DFT results

HSE06 run on GaB3Sb2As2 (space group Cm), -2% uniaxial strain parallel to [010] (remark: doubtful: the gap is so narrow that the bands may be crossed or inverted) finished: calculated E_g^dir = 0.509 eV
PBEsol run on AgCo4Sn (space group F-43m) finished: net magnetization = 0.99 Bohr magnetons per atom
r2SCAN run on KCs2OI (space group P4/mmm) finished: E_form = -1.43 eV/atom
HSE06 run on V2CN (space group Amm2), on the lattice of Ta2CN finished: calculated bandgap = 0.00 eV
r2SCAN run on Cu3PSe4 (space group P-43m) finished: E_form = -0.17 eV/atom
r2SCAN run on InGeTe2 (space group R-3m), +0.5% uniaxial strain parallel to [1-100] finished: mean atomic volume = 28.4 Å3/atom
rVV10 run on α-Bi2SeO5, biaxially strained by -1.6% in the (100) plane finished: frequency of the lowest Γ-point optical mode (negative values denote imaginary frequencies) = 25.61 cm⁻¹
LDA run on ordered CdSn2Se2.5Te0.5 (space group P3m1) finished: mean atomic volume = 25.2 Å3/atom
MACE-MPA-0 (machine-learned potential) run on Zn3Al3V2 (space group C222) (remark: doubtful: the cell and its end members may not have kept one structure) finished: mixing energy relative to VAl3 and VZn3 in the I4/mmm structure = -42.41 meV/atom
PBE0 run on KBrCl2 (space group R-3m) finished: frequency of the lowest Γ-point optical mode (negative values denote imaginary frequencies) = 39.80 cm⁻¹
PBEsol run on MgSO4 (space group Cmcm) finished: E_form = -2.08 eV/atom [experiment: formation enthalpy = -1284.9 kJ/mol, or -2.2195 eV/atom (298 K)]
vdW-DF-cx run on CdInF3 (space group Pm-3m) finished: E_form = -2.13 eV/atom
rMS-RPBEl run on CuRhIr2 (space group Pmm2), lattice parameters set to Ir2RhPt values finished: density of states within about 0.2 eV of the Fermi energy = 1.104 states/eV per atom, average v_F = 3.244 10⁵ m/s
MN15-L run on SnHf3Se5Te3 (space group P3m1) finished: density of states within about 0.4 eV of the Fermi energy = 0.200 states/eV per atom
r2SCAN run on MoYO3 (space group Pnma), -1.2% uniaxial strain parallel to [001] (remark: not the ground state) finished: largest single-site spin moment (m_max) = 1.904 μ_B, E(ε) − E(0) = 0.853 meV/atom, longitudinal stress in uniaxial tension (+) or compression (−) = -1.841 GPa
PET-OMAD-S (machine-learned potential) run on GaIn2Sb3 (space group P3m1) finished: second-order elastic constant C44 = 19.48 GPa, Poisson's ratio (Voigt–Reuss–Hill average) = 0.285, H_V (empirical estimate) = 3.282 GPa, longitudinal sound velocity v_l (polycrystalline) = 3.578 km/s, shear sound speed (polycrystalline) = 1.961 km/s, elastic Debye temperature θ_D = 203.9 K
PET-OMAD-S (machine-learned potential) run on Be (space group P6_3/mmc) finished: mean atomic volume = 7.8 Å3/atom [experiment: volume = 8.11 Å³/atom (diffraction)]
r2SCAN run on VP (space group P-6m2) finished: mean atomic volume = 13.2 Å3/atom [experiment: VP (P63/mmc): volume = 13.62 Å³/atom (diffraction)]
HSE06 run on GeS2 (space group P3_121) finished: calculated bandgap = 3.06 eV [experiment: GeS2 (phase not stated): band gap = 3.4 eV]
N12 run on V3Ag2 (space group Fmmm) finished: mean atomic volume = 14.8 Å3/atom
r2SCAN run on In2Ir (space group Fm-3m) finished: density of states within about 0.2 eV of the Fermi energy = 0.468 states/eV per atom, average v_F = 8.684 10⁵ m/s, Drude plasma energy ħω_p averaged over directions = 6.966 eV, direction-averaged resistivity scaling figure of merit (ρ_0λ) = 9.769 10⁻¹⁶ Ω m²
HSE06 run on OsThH6 (space group R-3m), P = 2 GPa finished: frequency of the lowest Γ-point optical mode (negative values denote imaginary frequencies) = 67.85 cm⁻¹
BLYP run on Ni5Mo (space group Cmmm) finished: density of states within about 0.2 eV of the Fermi energy = 0.886 states/eV per atom
r2SCAN run on In4BP5 (space group I-4m2) finished: mass density = 4.596 g/cm3, average nearest-neighbor distance = 2.423 angstrom, cell parameter a = 3.936 angstrom, c = 29.16 angstrom, average nearest-neighbor distance at the 4-coordinate In site = 2.517 angstrom
PBEsol run on CoIrMnGe (space group F-43m) finished: frequency of the lowest Γ-point optical mode (negative values denote imaginary frequencies) = 180.4 cm⁻¹
PBEsol run on cubic perovskite HgCsF3 (space group Pm-3m) (remark: without LO-TO splitting) finished: highest phonon wavenumber at q = 0 (without LO–TO splitting) = 361 cm⁻¹
sX-LDA run on Ga2PtRhTi2 (space group P-6m2), biaxially strained by +2.4% in the (0001) plane finished: density of states within about 0.2 eV of the Fermi energy = 0.283 states/eV per atom
r2SCAN run on GaCsTe2 (space group C2) (remark: without LO-TO splitting) finished: highest phonon wavenumber at q = 0 (without LO–TO splitting) = 240 cm⁻¹
MS2 run on Ir2MoTa (space group Pmmm) finished: density of states within about 0.2 eV of the Fermi energy = 0.757 states/eV per atom, average v_F = 5.246 10⁵ m/s
HSE06 run on Mo2Ta (space group Cmme) (remark: doubtful: it includes the strain energy of another functional's geometry) finished: E_form = -0.05 eV/atom
PET-OMat-S (machine-learned potential) run on SrCaPt2Ge6 (space group Amm2), on the lattice of BaSrPt2Ge6 finished: frequency of the lowest Γ-point optical mode (negative values denote imaginary frequencies) = 64.56 cm⁻¹
LDA run on Al3NiCoRu (space group P4mm), biaxially strained by +1% in the (001) plane finished: density of states within about 0.2 eV of the Fermi energy = 0.405 states/eV per atom, E(ε) − E(0) = 2.622 meV/atom, mean in-plane stress σ_∥ (positive = tensile) = 3.502 GPa